First-principles data

r2SCAN+D3(BJ) gives VTaCSe2 [P3m1, No. 156] (remark: without LO-TO splitting) a highest-frequency Γ mode without LO–TO splitting of 589 cm^-1.
r²SCAN gives tetragonal SnP a c13 of 24.57 GPa, a c33 of 91.48 GPa, a c44 of 26.01 GPa, a Voigt-Reuss-Hill Poisson ratio ν_VRH of 0.239, an aggregate compressional wave velocity VP of 4.717 km s⁻¹ and an aggregate shear-wave velocity VS of 2.761 km s⁻¹.
HSE gives Gd3AlC [Pm-3m, No. 221] ((001)-plane biaxial strain: -1.2%) (remark: without LO-TO splitting) a highest-frequency Γ mode without LO–TO splitting of 284 cm^-1.
SCAN gives Li2CaSi [F-43m, No. 216] a calculated Eg of 0.39 eV.
GGA-PBEsol predicts that RbKNaP [P63mc, No. 186] has a reciprocal of the direction-averaged inverse hole effective mass of 1.003 m_0, a Hill shear modulus of 10.11 GPa, a VRH Young's modulus of 25.31 GPa, a c11 of 35.01 GPa and a c12 of 12.46 GPa.
HSE12s gives fct FePt a near-Fermi-level density of states (DOS, window half-width ≈ 0.2 eV) of 0.339 states/eV per atom, a spin polarisation of the electronic states near the Fermi level of -42.97 % and a maximum local spin moment of 3.613 μ_B. As measured, FePt (P4/mmm) has an ordered moment of 2.8 μB (for Fe, by neutron diffraction, on a bulk sample).
r²SCAN gives ordered In0.5Al0.5Te [R-3m, No. 166] a volume of 28.7 Å³ per atom.
MS-PBEl gives L12 CrNi3 [Pm-3m, No. 221] (uniaxial strain ε = -2% along [001]) a net spin moment of 0.55 Bohr magnetons per atom.
GGA-PBEsol predicts that Au2AgAl [R-3m, No. 166] has a c13 of 119.1 GPa, a c33 of 225.5 GPa, a c44 of 41.30 GPa, a directionally averaged bare plasma frequency of 6.220 eV, a free-carrier plasma energy in the ab plane of 6.128 eV and a Drude ħω_p (c-axis component) of 6.399 eV.
PET-OMat-S (machine-learned potential) gives LaCo2PtAl2 [Cccm] a Hill shear modulus of 66.87 GPa, a VRH Young's modulus of 170.5 GPa, a maximum zone-centre phonon frequency ω_max of the modelled cell of 393.5 cm^-1, a Voigt-Reuss-Hill Poisson ratio ν_VRH of 0.275, an aggregate compressional wave velocity VP of 5.048 km s⁻¹ and an aggregate shear-wave velocity VS of 2.813 km s⁻¹.
HSEsol gives GaAlNP [Pmc21, No. 26] (at 9 GPa) a calculated Eg of 1.09 eV.
HSE gives Na2TeSOF4 [Cm, No. 8] (remark: doubtful: it includes the strain energy of another functional's geometry) a heat of formation of -1.81 eV/atom.